1. AcTe<sub>2</sub>S [Cmcm]: r²SCAN+rVV10 cell volume per atom 30.4 Å³/atom
2. β-lithium metatitanate [C2/c]: r²SCAN+U cell volume per atom 8.8 Å³/atom [experiment: volume = 8.86 Å³/atom (diffraction)]
3. Na2ZnTiO4 [P21]: r2SCAN meta-GGA cell volume per atom 13.8 Å³/atom
4. Co<sub>2</sub>TaWO<sub>8</sub> [P2]: r²SCAN+U cell volume per atom 10.9 Å³/atom